DFT results

## Mg10GdY [C2/m]
DFT (r2SCAN) results
average volume per atom: 25 A^3/atom

## Be3HgTe4 [P-43m]
DFT (r2SCAN) results
lattice parameter a: 5.895 Å
crystal density: 5.982 g/cc
average nearest-neighbor distance: 2.526 Å
shortest bond length from Hg to its first coordination sphere: 2.748 Å
maximum first-shell bond length around mercury: 2.748 Å

## TaNb2W3 [P4/mmm]
DFT (r2SCAN) results
average volume per atom: 17 A^3/atom

## CuC2N3 [Cmcm], (010)-plane biaxial strain: -1%
rVV10 results
remark: doubtful: it relaxed to a cell whose proportions differ from the given one's by over 8%
strain energy: 0.420 meV/atom
⟨σ∥⟩ (tension positive): -0.418 GPa

## TiW5 [P-3m1]
DFT (r2SCAN) results
calculated Eg: 0.0 eV

## CsKAgAs [Ama2]
HLE16 results
remark: doubtful
hole eff. mass (directional harmonic avg.): 3.687 m_0

## PbZnSn2Se4 [C2/m], in the unit cell of PbCdSn2Se4
DFT (PBEsol) results
average nearest-neighbor distance: 2.734 Å
average nearest-neighbor distance at the 6-coordinate Zn site: 2.745 Å

## Zr2PdAuCu2In2 [P-4m2]
DFT (r2SCAN) results
phonon-limited basal-plane resistivity at 300 K: 20.40 μΩ-cm
phonon contribution to the c-axis resistivity at 300 K: 21.89 μΩ-cm
electron-phonon coupling constant λ: 0.258
conduction-electron mean free path at 300 K: 10.72 nm

## ordered Rb0.8K0.2H [R-3m]
PET-OMAD-S (machine-learned potential) results
compression modulus: 14 GPa

## SrAl4O7 [C2/c], +1% uniaxial strain along [010]
r2SCAN+D4 results
calculated Eg: 4.4 eV
experimental value: SrAl4O7 (C2/c): optical gap = 5.11 eV (powder, doped with 15% Dy3+, combustion synthesis, UV absorption)

## AuSn [I4/mmm]
LAK results
remark: doubtful
average vF: 11.75 10⁵ m/s

## Sn3Ge2Pb7 [Cm]
DFT (PBEsol) results
Debye temperature (elastic): 135.0 K

## half-Heusler ZrCoBi
DFT (r2SCAN) results
frequency of the lowest Γ-point optical mode (negative values denote imaginary frequencies): 176.7 cm⁻¹
orientation-averaged phonon thermal conductivity at 300 K: 17.72 W m⁻¹ K⁻¹
mean κ_lat of the monoisotopic crystal at T = 300 K: 18.11 W m⁻¹ K⁻¹
experimental value: thermal conductivity = 16.2 W/(m K) (polycrystal, 98.1% dense, 295 K, less the electrons' part, laser flash)

## Sc4Se3SCl4 [Fmm2]
r2SCAN+D3(BJ) results
maximum first-shell bond length around sulfur: 2.598 Å

## In2AlPAs2 [Cm]
DFT (PBEsol) results
average volume per atom: 25 A^3/atom

## Cs2CaSe2 [Ibam]
DFT (r2SCAN) results
lattice parameter a: 7.989 Å
b lattice parameter: 14.43 Å
c: 7.333 Å
crystal density: 3.644 g/cc
average nearest-neighbor distance: 3.141 Å